First-principles data

Formula, Space group, Case, Theory, Result, observed
Ca2EuUN4, I4/mmm, -, r²SCAN, crystal density 7.20 g cm⁻³; atomization energy per atom 5.32 eV per atom; density of states at the Fermi level 0.53 per eV per atom, -
YCuZn3Te5, No. 156, -, r²SCAN, atomic volume 28.4 Å^3/atom, -
CsNa2NiO3, No. 59, -, r²SCAN, heat of formation -1.33 eV per atom, -
La2IrAuBi2, No. 115, -, r²SCAN, crystal density 10.62 g cm⁻³; E_compound − E_competing phases 68 meV atom⁻¹; atomization energy per atom 4.71 eV per atom; density of states at the Fermi level 0.01 per eV per atom, -
NaCl-type silver monoiodide, -, -, r²SCAN+D4, heat of formation -0.27 eV per atom, AgI (ZnS type): formation enthalpy = -61.9 kJ/mol
Tl2OsBr6, No. 87, -, r²SCAN, total magnetic moment per atom 0.00 μB per atom, -
V2B3, Cmcm, -, GGA-PBE, shear modulus of elasticity 240 GPa; elastic modulus 560 GPa, -
Li2PtO3, C2/m, no spin, r²SCAN, calculated E_gap 1.25 eV, Li2PtO3 (C2/m): band gap = 2.3 eV (UV-visible reflectance)
BaCrS2, No. 129, -, r²SCAN, atomic volume 24.4 Å^3/atom, -
Cd2Si2SbAs3, C2, -, r²SCAN+rVV10, calculated E_gap 0.78 eV, -
Zn4Ni2GeO8, No. 139, -, GGA-PBEsol, calculated Eg (direct) 1.17 eV, -
Eu2NF2, No. 164, -, GGA-PBE, maximum local moment m_max 6.35 μB; μ0M 1.87 T; absolute value of the spin polarization at EF 100 %; energy gain of the FM state over the most stable alternative spin configuration 1 meV per magnetic atom, -
Ge3As2, No. 12, temperature: 300, Boltzmann equation in PET-MAD (on a structure that the potential relaxed and DFT didn't), phonon MFP at 50% of cumulative κL at 300 K from the Boltzmann transport equation with an MLIP 88.3 nm, -
Cs3La2Bi3, No. 59, -, r²SCAN+rVV10, crystal density 5.51 g cm⁻³; E_compound − E_competing phases 164 meV atom⁻¹; atomization energy per atom 3.06 eV per atom, -
BaTl, No. 221, -, r²SCAN, total magnetic moment per atom 0.00 μB per atom, -
AgCuVF8, No. 2, -, r²SCAN+U, heat of formation -2.23 eV per atom, -
PrSiB3, No. 127, -, GGA-PBE, atomic volume 13.1 Å^3/atom, -
B2 ScCd, Pm-3m, (211) surface, r²SCAN, γ_surf 1.33 J/m^2, -
Mg2Ge3O6(OH)4, No. 1, -, r²SCAN, total magnetic moment per atom 0.00 μB per atom, -
Ag2Y2MgTe5, No. 160, -, r²SCAN+rVV10, heat of formation -1.04 eV per atom, -
Fe4Ni5As5, I-4, -, r²SCAN, heat of formation -0.16 eV per atom, -
AgSO3F, P21, -, r²SCAN, total magnetic moment per atom 0.00 μB per atom, -
GdPaO4, No. 141, -, GGA-PBE, atomic volume 13.3 Å^3/atom, -
HfTaP, No. 62, -, r²SCAN, atomic volume 16.6 Å^3/atom, -
NaMnGe, P63/mmc, -, r²SCAN, heat of formation -0.07 eV per atom, -
TiVMoB7, No. 166, -, r²SCAN, total magnetic moment per atom 0.00 μB per atom, -
CsS3I, No. 160, -, r²SCAN, heat of formation -0.08 eV per atom, -
Ti8Ni9Si2, No. 187, -, r²SCAN, atomic volume 12.8 Å^3/atom, -
MgCrSiO4, Imma, -, r²SCAN+U, heat of formation -2.69 eV per atom, -
NiCrO3, No. 148, -, r²SCAN, crystal density 5.62 g cm⁻³; density of states at the Fermi level 0.22 per eV per atom, -
AuI2Br, No. 2, -, r²SCAN+D4, atomic volume 35.6 Å^3/atom, -
Sr3Lu2O5Br2, No. 139, -, GGA-PBE, atomic volume 19.7 Å^3/atom, -